DFT results

Task: estimate the r2SCAN result for La2Cr2B3 (space group P-1, no. 2).
Answer: volume 16 Å³ per atom

Task: estimate the r²SCAN+U result for Cu2FeGaRh2O7 (space group R3m, no. 160).
Answer: volume 11 Å³ per atom

Task: estimate the r2SCAN result for Zr4W4Re5 (space group C2/m, no. 12).
Answer: volume 18 Å³ per atom

Task: estimate the r²SCAN+U result for SrCrO2 (space group P4/mmm, no. 123).
Answer: volume 14 Å³ per atom

Q: What does r2SCAN give for CaRu2Se5 (space group P21/m, no. 11)?
A: The volume is 22 Å³ per atom.

Q: What does HSE06+D3 give for IrV2O7 (space group C2/c, no. 15)?
A: The volume is 10 Å³ per atom.

Task: estimate the r2SCAN result for SrInO2(NO2) (space group P21/c, no. 14).
Answer: volume 14 Å³ per atom

Task: estimate the r²SCAN+rVV10 result for ZnSn2Sb2 (space group P222).
Answer: volume 32 Å³ per atom

Task: estimate the HSE06 result for Al2VO4 (space group Imma, no. 74).
Answer: volume 10 Å³ per atom

Q: What does r2SCAN give for Ta2WMn5Al (space group Imma, no. 74)?
A: The volume is 14 Å³ per atom.

Task: estimate the r2SCAN result for Bi2O3 (bismuth trioxide) (space group I4/m, no. 87) (no spin).
Answer: volume 29 Å³ per atom
Experimentally, Bi2O3 (P-421c) has a volume of 16.88 Å³/atom (diffraction).

Task: estimate the r2SCAN result for BaAu (space group Fm-3m, no. 225).
Answer: volume 37 Å³ per atom
When BaAu (Pnma) is measured, the volume is 32.83 Å³/atom (diffraction).

Task: estimate the r2SCAN result for HfInGa2 (space group I-4m2).
Answer: volume 19 Å³ per atom

Q: What does r²SCAN+U+rVV10 give for MnRuO3(SO4) (space group P-1, no. 2)?
A: The volume is 14 Å³ per atom.

Task: estimate the r²SCAN+rVV10 result for ZnSnS (space group P21, no. 4).
Answer: volume 24 Å³ per atom

Q: What does r²SCAN+rVV10 give for Sr2YBiSe5 (space group Pnma, no. 62)?
A: The volume is 29 Å³ per atom.

Q: What does r2SCAN give for Ta3V (space group Pm, no. 6)?
A: The volume is 17 Å³ per atom.

Task: estimate the PBEsol result for ScPd2Al4 (space group R-3m).
Answer: volume 16 Å³ per atom

Task: estimate the r2SCAN result for SrNbO2 (space group I4/mmm).
Answer: volume 15 Å³ per atom

Q: What does r2SCAN give for La2NiGa3 (space group P6/mmm, no. 191)?
A: The volume is 23 Å³ per atom.

Task: estimate the r2SCAN result for Zn3V2N5 (space group Cmc21, no. 36).
Answer: volume 11 Å³ per atom

Q: What does r2SCAN give for ScGa5As (space group P2/m, no. 10)?
A: The volume is 20 Å³ per atom.

Q: What does r2SCAN give for Cr6Ga3CN2 (space group Cmcm, no. 63)?
A: The volume is 12 Å³ per atom.

Q: What does r²SCAN+rVV10 give for MgSb5 (space group P-3m1, no. 164)?
A: The volume is 30 Å³ per atom.

Task: estimate the r2SCAN result for Sr2WO4S (space group Pna21).
Answer: volume 17 Å³ per atom

Q: What does r2SCAN give for Cr5B4 (space group P-4m2, no. 115)?
A: The volume is 9 Å³ per atom.

Q: What does r2SCAN give for NiBe2 (space group I4/mmm, no. 139)?
A: The volume is 8 Å³ per atom.

Q: What does r2SCAN give for GdGaO2 (space group R-3m)?
A: The volume is 17 Å³ per atom.

Task: estimate the r²SCAN+rVV10 result for Fe2SeS2 (space group C2/m, no. 12).
Answer: volume 19 Å³ per atom

Q: What does r²SCAN+rVV10 give for Y2ZrGeTe6 (space group R-3m, no. 166)?
A: The volume is 32 Å³ per atom.

Q: What does r²SCAN+rVV10 give for PtAlCrSe4 (space group P3m1)?
A: The volume is 21 Å³ per atom.

Task: estimate the r²SCANh result for ZB gallium monoarsenide.
Answer: volume 23 Å³ per atom
In experiments on it, the volume is 22.59 Å³/atom (diffraction).